Calculations on the (11-20) facet of rhombohedral Ga4AlP5 (R3m) (5.8 Å thick layer) with HSE03 yield a computed smallest direct gap of 1.009 eV. With hybrid DFT (HSE06), we obtain for ScAlSb2 (R3m) a computed smallest direct gap of 1.967 eV. Calculations on a sheet of WS2 (P63/mmc) (1 layer) with hybrid DFT (HSE06) yield a computed smallest direct gap of 2.424 eV. Measurements on WS2 (P63/mmc) find a smallest direct gap of 1.97 eV (roughly, as the A exciton's energy, at an unstated temperature, by spectroscopic ellipsometry, on exfoliated multilayer flakes). With DFT (PBEsol), we obtain for the (11-20) facet of rhombohedral Y2ScAlN4 (R3m) (6.5 Å thick layer) a computed smallest direct gap of 1.319 eV. Calculations on the (110) facet of tetragonal NaS2 (I-42d) (10.3 Å thick layer) with HSE06@PBE yield a computed smallest direct gap of 2.924 eV. With DFT (r2SCAN), we obtain for the (100) facet of tetragonal ZrO2 (P4_2/nmc) (7.2 Å thick layer) a computed smallest direct gap of 4.066 eV. Experiment gives ZrO2 (tetragonal, P42/nmc) a smallest direct gap of 5.87 eV (film, nanostructure, 5 nm layers in Al2O3 nanolaminate, Al2O3 absorption subtracted, optical transmission and reflection). Calculations on the (110) facet of ZnTe (6.5 Å thick layer) with hybrid DFT (HSE06) yield a computed smallest direct gap of 2.623 eV. As measured, bulk ZnTe (F-43m) has a band gap of 2.26 eV (298 K). With PBE+SOC, we obtain for the (11-20) facet of wurtzite AlAs (10.0 Å thick layer) a computed smallest direct gap of 1.654 eV. When bulk AlAs (F-43m) is measured, the smallest direct gap is 3.02 eV (at room temperature). With PBE+D3(BJ), we obtain for a two-dimensional crystal of monoclinic CdGeI4 (Pm) (2L) a computed smallest direct gap of 2.394 eV. With hybrid DFT (HSE06), we obtain for a two-dimensional crystal of monoclinic MgCdCl4 (C2/m) (2L) a computed smallest direct gap of 5.530 eV. With DFT (PBE), we obtain for orthorhombic SiGe (Pmna) a computed smallest direct gap of 0.589 eV. Calculations on the (11-20) surface of ZnSiN2 (R3m) (9.3 Å film) with DFT (LDA) yield a computed smallest direct gap of 1.260 eV. Calculations on the (100) facet of tetragonal LaCuOSe (P4/nmm) (6.0 Å thick layer) with DFT (PBEsol) yield a computed smallest direct gap of 1.034 eV. In the lab, bulk LaCuOSe (P4/nmm) shows a band gap of 2.8 eV (powder, diffuse reflectance absorption edge). With HSE06@PBE, we obtain for a two-dimensional crystal of hexagonal Ga2TeSe (P6_3mc) (4L) a computed smallest direct gap of 1.034 eV. As measured, GaTe0.5Se0.5 (alloy, monoclinic, C2/m) has a band gap of 1.8 eV (nanostructure, photoluminescence). Calculations on SnSiO4 (Pmn21) with HSE06@PBE yield a computed smallest direct gap of 3.889 eV. Calculations on the (11-20) facet of rhombohedral InGaS3 (R3c) (12.7 Å thick layer) with PBEsol+D3(BJ) yield a computed smallest direct gap of 1.415 eV. Experiment gives bulk InGaS3 (P61) a band gap of 2.73 eV (imaging spectroscopic ellipsometry).